{"compound": "NaAuSe", "space_group": "Cmcm", "system": "start: r²SCAN", "method": "G₀W₀@r²SCAN", "minimum direct band gap E_g (G0W0 on r2SCAN) [eV]": 3.36, "difference between the direct and fundamental band gaps (G0W0 from r2SCAN) [eV]": 0.35}
{"compound": "InBF4", "space_group": "Pnma", "system": "start: r²SCAN", "method": "G₀W₀@r²SCAN", "minimum direct band gap E_g (G0W0 on r2SCAN) [eV]": 7.81, "difference between the direct and fundamental band gaps (G0W0 from r2SCAN) [eV]": 0.02}
{"compound": "WMoS4", "space_group": "P-6m2", "system": "start: r²SCAN", "method": "G₀W₀@r²SCAN", "minimum direct band gap E_g (G0W0 on r2SCAN) [eV]": 1.99, "difference between the direct and fundamental band gaps (G0W0 from r2SCAN) [eV]": 0.27, "expt.": "Mo0.5W0.5S2 (alloy, 2H, P63/mmc): smallest direct gap = 1.94 eV (80 K, reflectance spectroscopy)"}
{"compound": "lithium zinc tantalum oxide (Li5Zn4Ta7O24)", "space_group": "R3, No. 146", "system": "start: r²SCAN", "method": "G₀W₀@r²SCAN", "minimum direct band gap E_g (G0W0 on r2SCAN) [eV]": 5.40, "difference between the direct and fundamental band gaps (G0W0 from r2SCAN) [eV]": 0.09}
{"compound": "SrBrO2(ClO2)", "space_group": "Cm, No. 8", "method": "G₀W₀@r²SCAN", "minimum direct band gap E_g (G0W0 on r2SCAN) [eV]": 4.40, "difference between the direct and fundamental band gaps (G0W0 from r2SCAN) [eV]": 0.10}
{"compound": "potassium zinc vanadium oxide (KZnVO4)", "space_group": "Cc, No. 9", "method": "G₀W₀@r²SCAN", "minimum direct band gap E_g (G0W0 on r2SCAN) [eV]": 6.12, "difference between the direct and fundamental band gaps (G0W0 from r2SCAN) [eV]": 0.07}
{"compound": "SiH2", "space_group": "Cmcm", "system": "start: r²SCAN", "method": "G₀W₀@r²SCAN", "minimum direct band gap E_g (G0W0 on r2SCAN) [eV]": 4.95, "difference between the direct and fundamental band gaps (G0W0 from r2SCAN) [eV]": 0.03}
{"compound": "barium lanthanum gallium oxide (Ba2LaGaO5)", "space_group": "Ima2, No. 46", "system": "start: r²SCAN", "method": "G₀W₀@r²SCAN", "minimum direct band gap E_g (G0W0 on r2SCAN) [eV]": 5.90, "difference between the direct and fundamental band gaps (G0W0 from r2SCAN) [eV]": 0.00}